Simulation summary

| Compound | Space group | System | experimental value | Method | Remark | Result |
|---|---|---|---|---|---|---|
| Co2Pd3Ni4 | C2/m | (110) surface, 10.2 Å film | - | PBEsol | - | net magnetization 0.85 Bohr magnetons per atom |
| lithium indium selenide | R-3m | (10-10) face, film thickness 6.7 Å | bulk LiInSe2 (Pna21): band gap = 2.83 eV (300 K, UV-vis-NIR transmission) | HSEsol | - | calculated band-gap energy 2.07 eV |
| In2PSb | P3m1 | neutral interstitial Sb, 36-atom supercell | - | r2SCAN+D3(BJ) | - | calculated HOMO-LUMO gap 0.000 eV |
| Mg10LaPd2 | P-1 | neutral Mg vacancy (10-fold site), 26-atom cell, from the pure elements | - | r2SCAN+SOC | doubtful: it includes the strain energy of another functional's geometry | defect formation enthalpy ΔH_f 0.98 eV |
| In5RbS8 | C2/m | I on the S site (site 4 of 4), 1 out of 16 | - | r²SCAN | - | ΔE_sub 1.13 eV |
| Pt2HfS6 | R-3 | Y on the Hf site, 1 out of 4 | - | HSE06+D3(BJ) | - | calculated widest DOS gap near the Fermi level E_F 2.048 eV; calculated HOMO-LUMO gap 0.000 eV |
| Sc10Sb3Te3 | P-62m | Cl on the Te site, 1 out of 6 | - | AM05 | doubtful: it includes the strain energy of another functional's geometry | ΔE_sub 1.07 eV |
| AlGa | Amm2 | Mg substituting for Al (next to 8 Al and 2 Ga), 1 in 15 | - | PBEsol | - | ΔE_sub 0.02 eV |